Calculated properties

PBEsol predicts that CsK2Al3Bi3H3 (R3) has a bulk modulus of 24 GPa.
PET-OMat-S (machine-learned potential) predicts that Cs2NaLiMn2Te4 (C222) (remark: not the ground state) has a volume of 34.9 Å³ per atom.
HSE06 gives Mg3ZnSe4 (Amm2) (+2% (010) biaxial strain, out-of-plane dimension fixed) a calculated smallest direct gap of 2.965 eV.
MS1 predicts that RbIBr2 (R-3m) has a hole mass (harmonic mean over directions) of 1.634 m_e.
LDA gives Cs2NaAlBr3F3 (Fmm2) an energy of formation of -2.57 eV per atom.
PBEsol+D3(BJ)-ATM gives GaAlBAs3 (Imm2) (remark: without LO-TO splitting) a top optical phonon of 590 cm⁻¹.
PBEsol predicts that ZnV2O6 (C2) (sheared by +5.4% between the [010] and [001] axes) has a lowest optical phonon at the zone centre (negative if imaginary) of 52.71 cm⁻¹, a mean electronic relative permittivity of 4.615 and a long-wavelength refractive index (mean over directions) of 2.148.
BLYP predicts that Rb2AuI (R-3m) has a lowest optical phonon at the zone centre (negative if imaginary) of 34.23 cm⁻¹, a mean electronic relative permittivity of 2.885, a long-wavelength refractive index (mean over directions) of 1.699 and a birefringence (extraordinary less ordinary index) of -0.002.
HSE06@PBE predicts that LiBeP (P4/nmm) has a calculated smallest direct gap of 2.314 eV.
When Ge (Fd-3m) is measured, the volume is 22.64 Å³/atom (298 K, diffraction). GFN1-xTB (tight binding) gives 4H-Ge (initial space group P63/mmc) a volume of 24.4 Å³ per atom.
rVV10 gives W2SeSTe2 (P1) (remark: doubtful) a mean electron mass of 0.72 electron masses.
HSE06 predicts that YAsV2O8 (I-4m2) has a lowest optical phonon at the zone centre (negative if imaginary) of -255.8 cm⁻¹.